Calculated properties

Q: What does DFT-r2SCAN give for ordered Al2Ge0.5Sn0.5O5 [No. 38]?
A: The V/N is 10.4 Å³ per atom.

Q: What does r2SCAN+rVV10 give for SnPb4STe4 [No. 166] (under biaxial strain of +1% in the (10-10) plane)?
A: The V/N is 32.3 Å³ per atom.

Q: What does PBEsol+D3 give for Rb2HgZnF6 [Fm-3m]?
A: The V/N is 15.9 Å³ per atom.

Q: What does SevenNet-0 (machine-learned potential) give for ordered SnS0.4Te0.6 [No. 8] (under biaxial strain of -2% in the (001) plane) (remark: doubtful: it relaxed to a cell whose proportions differ from the given one's by over 8%)?
A: The V/N is 30.0 Å³ per atom.

Task: estimate the DFT-r2SCAN result for BeCN2 [No. 119] (under biaxial strain of +3% in the (001) plane).
Answer: V/N 9.9 Å³ per atom

Q: What does PET-OMat-S (machine-learned potential) give for ZnLiKTe2 [No. 119]?
A: The V/N is 29.5 Å³ per atom.

Task: estimate the DFT-PBEsol result for AuAgBeGeO4 [No. 82].
Answer: V/N 11.8 Å³ per atom

Task: estimate the r2SCAN+SOC result for Zn2AgLu [No. 225].
Answer: V/N 17.4 Å³ per atom

Q: What does SOGGA give for AuBa2 [No. 164]?
A: The V/N is 46.4 Å³ per atom.

Task: estimate the HSEsol result for PbBeSb2 [No. 122].
Answer: V/N 28.2 Å³ per atom

In the lab, ZnS (10-layer polytype, P63mc) shows a volume of 19.76 Å³/atom (diffraction).
Task: estimate the DFT-r2SCAN result for ZnS [P3m1].
Answer: V/N 19.6 Å³ per atom

Task: estimate the DFT-r2SCAN result for ordered YSc0.5In0.5N2 [No. 65].
Answer: V/N 13.5 Å³ per atom